In4AuPdLa12 (P-62m, no. 189) | GGA-PBEsol | cell volume per atom: 30.1 Å³/atom
stannite SnHgCu2Se4 (I-42m, no. 121), +1.2% (001) biaxial strain | r²SCAN | cell volume per atom: 24.9 Å³/atom; vs lab value: unstrained SnHgCu2Se4 (I-42m): volume = 24.25 Å³/atom (diffraction)